Computed values

PBEsol run on rock-salt KH finished: mean atomic volume = 22.0 Å³ per atom [lab value: volume = 23.15 Å³/atom (diffraction)]
r²SCAN+rVV10 run on Nd₃Ga₃Ge₂O₁₀S₃ (P-62c) finished: mean atomic volume = 15.2 Å³ per atom
AM05 run on LaNiC₂ (Amm2) finished: mean atomic volume = 13.5 Å³ per atom
LAK run on AgBiP₂Se₆ (R-3) finished: mean atomic volume = 28.1 Å³ per atom [lab value: volume = 25.30 Å³/atom (293 K, diffraction)]